{"formula": "CaH2", "sg": "Fm-3m", "case": "starting from the CaF2 prototype", "xc": "DFT-LDA", "cell volume per atom [Å³ per atom]": 12.4, "experiment": "CaH2 (Pnma): volume = 11.98 Å³/atom (diffraction)"}
{"formula": "Mg2AlSi2", "sg": "Immm", "xc": "CHGNet 0.3.0 (machine-learned potential)", "cell volume per atom [Å³ per atom]": 18.7}
{"formula": "MgGa2SiN4", "sg": "Pmm2", "xc": "GGA-PBEsol", "cell volume per atom [Å³ per atom]": 11.1}
{"formula": "HfScIr2", "sg": "P42/mmc", "case": "+1.2% uniaxial strain parallel to [100]", "xc": "GGA-PBEsol", "cell volume per atom [Å³ per atom]": 16.6}
{"formula": "AuSi4", "sg": "Ccce", "xc": "r²SCAN", "cell volume per atom [Å³ per atom]": 16.3}
{"formula": "Sr2C3", "sg": "Pnnm", "xc": "HSE", "cell volume per atom [Å³ per atom]": 20.2}
{"formula": "Bi8Te3", "sg": "R-3m", "case": "under 2 GPa pressure", "xc": "BEEF-vdW", "cell volume per atom [Å³ per atom]": 35.6}
{"formula": "Sc3Sn", "sg": "Pm-3m", "xc": "SevenNet-0 (machine-learned potential)", "cell volume per atom [Å³ per atom]": 23.0}
{"formula": "Pb2CdSnTe4", "sg": "R3m", "case": "-0.5% uniaxial strain parallel to [0001]", "xc": "HSE", "cell volume per atom [Å³ per atom]": 32.1}
{"formula": "NiAuZn10", "sg": "Imm2", "xc": "PET-OMat-S (machine-learned potential)", "cell volume per atom [Å³ per atom]": 14.4}
{"formula": "Sr4PdCuZn2", "sg": "P-62m", "xc": "r²SCAN", "cell volume per atom [Å³ per atom]": 33.1}
{"formula": "Sc2CoAl4Ge2", "sg": "I4/mmm", "xc": "PET-OMat-S (machine-learned potential)", "cell volume per atom [Å³ per atom]": 17.1}
{"formula": "HfSi3C4", "sg": "Amm2", "xc": "GFN1-xTB (tight binding)", "cell volume per atom [Å³ per atom]": 12.5}
{"formula": "C7H10Se5", "sg": "P1", "xc": "r2SCAN+rVV10", "cell volume per atom [Å³ per atom]": 13.0}
{"formula": "Bi2Ge2Se7", "sg": "C2/m", "xc": "r²SCAN", "cell volume per atom [Å³ per atom]": 30.5}
{"formula": "Ti3WCo2Ge3", "sg": "Amm2", "xc": "SevenNet-l3i5 (machine-learned potential)", "cell volume per atom [Å³ per atom]": 14.5}